Simulation summary

DFT-PBEsol gives AgGaO2 (space group #194) (at the lattice parameters of AgAlO2) a static dielectric constant ε_0 of 11.6. PET-OMAD-S (machine-learned potential) predicts that SiGe (space group #51) ((010) biaxial strain, ε = -3%) (remark: without LO-TO splitting) has a highest-frequency Γ mode without LO–TO splitting of 510 cm^-1. Experimentally, Si0.5Ge0.5 (diamond-type random alloy, Fd-3m) has a highest zone-centre phonon of 490 cm⁻¹ (film, 300 K, Raman scattering). DFT (r2SCAN) gives Sr2Ti2As2OF2 (space group #139) an E_f of -2.65 eV per atom. rVV10 predicts that GeSb2S4 (space group #160) (+1% uniaxial strain parallel to [0001]) has a cell volume per atom of 24.4 Å³/atom. MACE-MPA-0 (machine-learned potential) predicts that MgCd3Zn4O8 (space group #6) (+1.5% uniaxial strain parallel to [001]) has a strain energy per atom of 1.145 meV per atom and an axial stress under uniaxial loading (tensile positive) of 1.792 GPa. GFN1-xTB (tight binding) gives rock-salt TiC (space group Fm-3m) (+1.5% biaxial strain in the (001) plane, other dimensions held) (remark: without LO-TO splitting) a highest-frequency Γ mode without LO–TO splitting of 378 cm^-1. GLLB-SC gives MgCdZn2Te4 (space group #6) a m_e* of 0.12 m₀. MACE-MPA-0 (machine-learned potential) gives CdCoSe2 (space group #8) a θ_D from elastic constants of 151.5 K. SCAN predicts that monoclinic HfO2 (remark: doubtful) has a hole eff. mass (directional harmonic avg.) of 2.539 m₀. DFT-PBEsol predicts that Ag2Cu2Al (space group #107) ((001) biaxial strain, ε = -1.6%) has a DOS near E_F (about ±0.2 eV) of 0.264 states/eV per atom, a strain energy per atom of 0.730 meV per atom and a direction-averaged in-plane stress σ_ip (positive for tension) of -0.728 GPa. SevenNet-l3i5 (machine-learned potential) predicts that HfNbCSi (space group #160) (remark: without LO-TO splitting) has a highest-frequency Γ mode without LO–TO splitting of 543 cm^-1. PET-OMAD-S (machine-learned potential) predicts that InGaAsP (space group #160) has an elastic stiffness c44 of 27.52 GPa, a Hill-averaged Poisson ratio of 0.292, a calculated Vickers hardness (empirical relation) of 4.590 GPa, a longitudinal wave velocity of the polycrystalline aggregate of 4.545 km s⁻¹, a polycrystalline transverse sound velocity of 2.464 km s⁻¹ and a θ_D from elastic constants of 283.5 K.